1. BaCaS2 (space group R-3m): GLLB-SC calculated VBM–CBM gap 4.31 eV
2. In5N3As2 (space group R3m): mTASK calculated VBM–CBM gap 0.00 eV
3. TiNbMoSi (space group P4mm), using the TiNbMoGa cell parameters: MS0 calculated VBM–CBM gap 0.00 eV
4. NaSnAs (space group R3m): PBEsol0 calculated VBM–CBM gap 1.40 eV; vs experiment: NaSnAs (P63mc): band gap 0.65 eV (powder, diffuse reflectance)
5. SrMg2N2 (space group P-3m1), +1% (0001) biaxial strain: vdW-DF calculated VBM–CBM gap 1.57 eV
6. α-cristobalite germania: LDA calculated VBM–CBM gap 3.25 eV; vs experiment: GeO2 (rutile, P42/mnm): band gap 4.68 eV (10 K, optical absorption)
7. Mn2CoGe (space group F-43m), -2% biaxial strain in the (001) plane: rSCAN calculated VBM–CBM gap 0.00 eV
8. VPt3 (space group Pm-3m), +3% uniaxial deformation along [001]: HISS calculated VBM–CBM gap 0.00 eV
9. K2ZnGeO4 (space group I-4): HSE06 calculated VBM–CBM gap 4.71 eV
10. HfZrRh6 (space group P4/mmm), on the lattice of HfNbRh6: rev-vdW-DF2 calculated VBM–CBM gap 0.00 eV
11. 2H-tungsten telluride: B3PW91 calculated VBM–CBM gap 1.71 eV; vs experiment: WTe2 (1T', 6-layer polytype): band gap 0.06 eV (quantum spin Hall monolayer on bilayer graphene/6H-SiC, scanning tunneling spectroscopy)
12. PtAu2Zn (space group P4/mmm), on the lattice of NiAu2Zn: HSE06 calculated VBM–CBM gap 0.00 eV
13. CaOs2Al3 (space group P4/mmm): LDA calculated VBM–CBM gap 0.00 eV
14. MgPb5SSe5 (space group P2/m): HSE06 calculated VBM–CBM gap 0.78 eV
15. Li2Al2SSe3 (space group C2): HISS+SOC calculated VBM–CBM gap 4.33 eV
16. MgBeZn2O4 (space group P3m1): HISS+SOC calculated VBM–CBM gap 4.56 eV
17. HfSn2O6 (space group P-31m): r2SCANh calculated VBM–CBM gap 4.61 eV
18. HfZrTiN3 (space group P3m1): PBEsol+DMFT calculated VBM–CBM gap 0.00 eV
19. Mg3Zn3S2Se2Te2 (space group P1): r2SCANh calculated VBM–CBM gap 2.36 eV
20. GeSi5 (space group P3m1), -2.25% biaxial strain in the (0001) plane, other dimensions held: HSE06 calculated VBM–CBM gap 0.93 eV
21. rock-salt CsF (space group Fm-3m): GW (G0W0@PBE) calculated VBM–CBM gap 8.22 eV; vs experiment: band gap 9.9 eV
22. B3 calcium telluride, external pressure of 1.5 GPa: LDA calculated VBM–CBM gap 2.87 eV; vs experiment: CaTe (Fm-3m) at ambient pressure: optical gap 4.1 eV
23. Ni2Sn (space group Pmmn): HISS calculated VBM–CBM gap 0.00 eV
24. MgTe (space group P42/mnm), at 4 GPa: GW (G0W0@r2SCAN) calculated VBM–CBM gap 1.56 eV; vs experiment: MgTe (zincblende, F-43m) at ambient pressure: band gap 3.4 eV (direct, low temperature)